Simulation summary

Experimentally, Li2SO4·H2O (P21) has a static permittivity of 6.5 (298 K, epsilon33 component). Within GGA-PBEsol, Li2SO4·H2O in P21 is found to have a static dielectric constant of 5.1. In experiments on PtSi (Pnma), the formation enthalpy is -120 kJ/mol (298.15 K). Within vdW-DF-cx, orthorhombic PtSi in Pnma, #62 is found to have a formation energy of -0.68 eV per atom. In the lab, BrSSb (Pnma) shows a band gap of 2.22 eV. orthorhombic BrSSb in Pnma, #62 was studied in SCAN, where its calculated smallest direct gap equals 2.02 eV. In experiments on BiCu3S3 (P212121), a = 6.716, b = 7.723, c = 10.395 Å (diffraction, on the paper's own axes). Within BEEF-vdW, wittichenite BiCu₃S₃ is found to have a lattice constant a of 6.852 Å, a lattice parameter b of 7.962 Å and a lattice parameter c of 10.537 Å. In experiments on Li2Se (Fm-3m), the volume is 18.05 Å³/atom (diffraction). antifluorite Li₂Se in Fm3̄m, #225 was studied in HSE, where its mean atomic volume equals 17.8 Å³/atom. In the lab, CuTe (Pmmn) shows a formation enthalpy of -23.19 kJ/mol (powder, 298 K, high-speed emf). Within r2SCAN+rVV10, corrected for spin-orbit coupling, vulcanite CuTe is found to have a formation energy of -0.07 eV per atom. Experimentally, NdIr2 (Fd-3m) has a = 7.605 Å (C15 Cu2Mg type). Within vdW-DF-cx, NdIr2 in Fd-3m is found to have a lattice constant a of 7.608 Å. In the lab, AgI (P63mc) shows a volume of 34.03 Å³/atom (diffraction). beta-AgI in P63mc was studied in revPBE, where its mean atomic volume equals 38.4 Å³/atom.